Computed values

rVV10 run on UO2Br (Cmcm), [100] axis strained uniaxially by +2.4% finished: maximum atom-resolved spin moment = 0.887 μ_B, E_strain = 12.07 meV/atom, uniaxial stress (tension positive) = 7.424 GPa
PBEsol+SOC run on Mg6MnO8 (Fm-3m), [001] axis strained uniaxially by +1% finished: maximum atom-resolved spin moment = 2.748 μ_B, magnitude of the largest atomic orbital magnetic moment = 0.016 μ_B
DFT-PBEsol run on Ba2FeNbO6 (Fm-3m) (remark: not the ground state) finished: maximum atom-resolved spin moment = 3.901 μ_B
HISS run on TaVW6S12Se4 (Imm2) finished: maximum atom-resolved spin moment = 1.806 μ_B
DSH run on VCdBr4 (C2/m), parallel spin alignment finished: maximum atom-resolved spin moment = 2.725 μ_B
DFT (r2SCAN) run on Cs2KMoBr6 (Fm-3m) (remark: doubtful: two programs disagree under PBEsol) finished: maximum atom-resolved spin moment = 2.516 μ_B
hybrid DFT (HSE06) run on SrCu2NiF8 (P2/m) (remark: not the ground state) finished: maximum atom-resolved spin moment = 1.809 μ_B
DFT-PBEsol run on Cr2AgS4 (Fd-3m), spin arrangement: tetrahedral finished: maximum atom-resolved spin moment = 2.522 μ_B, magnetic energy difference ΔE vs. the FM-start calculation = 107.5 meV per Cr atom
DFT-PBEsol run on MnZnF4 (Pnc2) (remark: not the ground state) finished: maximum atom-resolved spin moment = 4.315 μ_B
WC+U run on MgVSe2 (C2/m) finished: maximum atom-resolved spin moment = 2.428 μ_B
HSE06+D3(BJ) run on VHf2Pt2S10 (P-3m1) finished: maximum atom-resolved spin moment = 0.084 μ_B
hybrid DFT (HSE06) run on TlFeCl6 (R-3) finished: maximum atom-resolved spin moment = 4.083 μ_B
DFT (LDA) run on CoSb2O6 (P-31m) finished: maximum atom-resolved spin moment = 2.526 μ_B [experiment: CoSb2O6 (P42/mnm): ordered moment = 3.3 μB (powder, for Co, neutron diffraction)]
PBEsol0 run on RuAgF6 (R-3), [0001] axis strained uniaxially by -1.2% finished: maximum atom-resolved spin moment = 2.253 μ_B
PBE+U run on Co6SnO8 (I4/mmm) finished: maximum atom-resolved spin moment = 2.640 μ_B
hybrid DFT (HSE06) run on Ag2MoBr6 (R-3), +1% uniaxial strain along [11-20] finished: maximum atom-resolved spin moment = 1.856 μ_B
DFT-PBEsol run on Cs4MoS4 (P-43m), on the lattice of Rb4MoS4 finished: maximum atom-resolved spin moment = 1.307 μ_B
DFT-PBEsol run on NaCrS2 (P-3m1), on the lattice of NaCrSe2 finished: maximum atom-resolved spin moment = 2.972 μ_B, magnetocrystalline anisotropy energy (positive for an easy axis) = 0.014 meV/atom, MAE density (easy axis if positive) = 0.113 MJ/m³, orbital magnetic moment μL of the most magnetic species = -0.024 μ_B [experiment: unstrained NaCrS2 (R-3m): ordered moment = 2.48 μB (for Cr, powder neutron diffraction)]
PBEsol+SOC run on RuGaF6 (R-3) finished: maximum atom-resolved spin moment = 0.525 μ_B, magnitude of the largest atomic orbital magnetic moment = 0.118 μ_B
DFT-PBEsol run on SrNiF4 (Cmcm) finished: maximum atom-resolved spin moment = 1.700 μ_B
hybrid DFT (HSE06) run on beta-Co2P2O7, 120° spin spiral finished: maximum atom-resolved spin moment = 2.755 μ_B
DFT-PBEsol run on Pb4MnSe2Te3 (I4mm), -1.2% biaxial strain parallel to (001) (remark: not the ground state) finished: maximum atom-resolved spin moment = 4.364 μ_B, E_strain = 3.407 meV/atom, half-trace of the in-plane stress tensor (compression negative) = -1.569 GPa
DFT-PBEsol run on FePd3 (Pmmn), spins up-up-down-down finished: maximum atom-resolved spin moment = 3.204 μ_B, relative energy ΔE (FM start = 0) = 95.34 meV per Fe atom, density of states within about 0.4 eV of the Fermi energy = 0.988 states/eV per atom [experiment: FePd3 (AuCu3 type, Pm-3m): ordered moment = 2.73 μB (for Fe, literature value, atomic order possibly incomplete)]
DFT-PBEsol run on CsNiO2 (Cmcm), ferromagnetic (010) planes stacked antiferromagnetically finished: maximum atom-resolved spin moment = 0.603 μ_B, relative energy E_rel (FM-initialized state taken as zero) = 0.16 meV per Ni atom